At the r²SCAN level, Hf₂MnS₄ (space group C2/m, No. 12) shows a ΔE_f of -1.59 eV/atom.

According to r2SCAN+D3(BJ)-ATM, Cu₂InGaO₄ (space group P-6m2, No. 187) has a ΔE_f of -1.37 eV/atom.

According to MACE-MPA-0 (machine-learned potential), Fe₄Pt₃Pd (space group Pmmm, No. 47) has a ΔE_f of -0.19 eV/atom.

According to r2SCAN-L, WTiSn₂S₈ (space group C2/m, No. 12) (remark: doubtful: it includes the strain energy of another functional's geometry) has a ΔE_f of -0.72 eV/atom.

According to SevenNet-0 (machine-learned potential), MgHfPd₂ (space group Fm-3m, No. 225) has a ΔE_f of -0.72 eV/atom.

According to MACE-MPA-0 (machine-learned potential), Ir₃NiSi₂ (space group Fmmm, No. 69) has a ΔE_f of -0.49 eV/atom.

In the lab, NbS2 (phase not stated) shows a formation enthalpy of -356 kJ/mol (298.15 K). At the r2SCAN-L level, niobium disulphide (space group P6₃/mmc, No. 194) (remark: doubtful: it includes the strain energy of another functional's geometry) shows a ΔE_f of -1.18 eV/atom.

According to MACE-MPA-0 (machine-learned potential), CaMg₂Hf₉O₃ (space group P-3m1, No. 164) has a ΔE_f of -0.91 eV/atom.

According to TM, In₄Bi (space group P-3m1, No. 164) has a ΔE_f of 0.01 eV/atom.

According to HSE06, UAg₂Si₂ (space group I4/mmm, No. 139) has a ΔE_f of -0.35 eV/atom.

According to LDA, Sr₂LuInTe₄ (space group P2/m, No. 10) (remark: doubtful: it includes the strain energy of another functional's geometry) has a ΔE_f of -1.22 eV/atom.

According to r²SCAN, Ti₁₅Cd₆Bi₂As (space group Fmmm, No. 69) has a ΔE_f of -0.15 eV/atom.

According to r2SCAN+rVV10, MoTiTe₄ (space group P-6m2, No. 187) has a ΔE_f of -0.50 eV/atom.

According to r²SCAN, InAl₂P₂Sb (space group Imm2, No. 44) has a ΔE_f of -0.44 eV/atom.

At the BEEF-vdW level, Ti3CrAl2C2 (space group P3m1) shows a ΔE_f of -0.58 eV/atom.

According to rev-vdW-DF2, 2H-WSSe has a ΔE_f of -0.75 eV/atom.

At the TM level, Zr₂Ir₂Zn (space group P4/mbm, No. 127) (remark: doubtful: it includes the strain energy of another functional's geometry) shows a ΔE_f of -0.53 eV/atom.

At the MS-B86bl level, Co₃GaGe₂ (space group P6/mmm, No. 191) (remark: doubtful: it includes the strain energy of another functional's geometry) shows a ΔE_f of -0.28 eV/atom.

According to PBEsol, YCu₂Si (space group Cmcm, No. 63) has a ΔE_f of -0.49 eV/atom.

At the HSE06 level, Sc₄PTeSeS (space group P2/m, No. 10) (remark: doubtful: it includes the strain energy of another functional's geometry) shows a ΔE_f of -1.74 eV/atom.

At the r²SCAN level, Pb2HfS4 (space group Pbam) shows a ΔE_f of -1.15 eV/atom.

According to PBEsol, CaSmPd2As2 (space group P-3m1) has a ΔE_f of -1.04 eV/atom.

At the GAM level, W₂Fe₃Sb (space group P6₃/mmc, No. 194) (remark: doubtful: it includes the strain energy of another functional's geometry) shows a ΔE_f of 0.17 eV/atom.

At the LDA level, PbCd₂SeTe₂ (space group P3m1, No. 156) (remark: doubtful: it includes the strain energy of another functional's geometry) shows a ΔE_f of -0.27 eV/atom.

In experiments on Ni2CuAl (alloy, Pm-3m), the formation enthalpy is -155.6 kJ/mol (high-temperature direct reaction calorimetry). According to r²SCAN, Ni₂CuAl (space group P4/mmm, No. 123) has a ΔE_f of -0.40 eV/atom.

According to MACE-MPA-0 (machine-learned potential), Nb6MoRh (space group Pmmm) has a ΔE_f of -0.18 eV/atom.

According to r2SCAN+D3(BJ), LiNbO3-type zinc metagermanate (remark: doubtful: it includes the strain energy of another functional's geometry) has a ΔE_f of -1.77 eV/atom.

According to SevenNet-l3i5 (machine-learned potential), Mg₂Hg₂STe₃ (space group R3m, No. 160) has a ΔE_f of -0.53 eV/atom.

At the optB88-vdW level, In₈N₇Sb (space group P-4m2, No. 115) (remark: doubtful: it includes the strain energy of another functional's geometry) shows a ΔE_f of 0.14 eV/atom.

According to LDA, SnY₄S₇ (space group P-3m1, No. 164) (remark: doubtful: it includes the strain energy of another functional's geometry) has a ΔE_f of -1.85 eV/atom.

According to AM05, Ge₃Sn₄ (space group R3c, No. 161) (remark: doubtful: it includes the strain energy of another functional's geometry) has a ΔE_f of 0.16 eV/atom.

According to PBEsol, ordered Mg₀.₅Zn₁.₅La (space group P4/mmm, No. 123) has a ΔE_f of -0.20 eV/atom.